Simulation summary

We ran PBE+D3(BJ) on monoclinic Sn2SSe3 (#12) and found that its average volume per atom is 24.8 Å^3/atom.
We ran PET-MAD-S 1.6 (machine-learned potential) on Ru3Ir (Pmm2) (+1.5% biaxial strain in the (010) plane) and found that its average volume per atom is 14.0 Å^3/atom.
We ran PET-OMat-S (machine-learned potential) on trigonal PbSi2C3 (#156) (under 3 GPa pressure) and found that its average volume per atom is 12.7 Å^3/atom.
We ran PBE+D3 on monoclinic BiSb3Se4Te2 (#6) ((001) in-plane biaxial strain of -3%) and found that its average volume per atom is 29.4 Å^3/atom.
When rhombohedral In2Al2SbAs3 (#160) is calculated with PET-OMat-S (machine-learned potential), the average volume per atom is 28.0 Å^3/atom.
When Ac3In (P63/mmc) is calculated with PET-OMat-S (machine-learned potential), the average volume per atom is 38.6 Å^3/atom.
When cubic ScPb2BiO6 (#225) is calculated with PBE, the average volume per atom is 14.5 Å^3/atom.
We ran PET-OMat-S (machine-learned potential) on orthorhombic Ca2ZnO3 (#71) ((001) in-plane biaxial strain of +1.2%) and found that its average volume per atom is 13.0 Å^3/atom.
When hexagonal ZnS (zinc sulfide) (#181) is calculated with PBE, the average volume per atom is 18.3 Å^3/atom. In experiments on ZnS (8-layer polytype, P63mc), the volume is 19.71 Å³/atom (diffraction).
We ran PET-OMat-S+D3(BJ) (machine-learned potential) on Sc3In2N5 (R-3m) and found that its average volume per atom is 11.8 Å^3/atom.
When tetragonal VO2Br (#123) is calculated with PBE, the average volume per atom is 17.1 Å^3/atom.
We ran PBE on monoclinic Cr3Se4 (#12) and found that its average volume per atom is 20.3 Å^3/atom.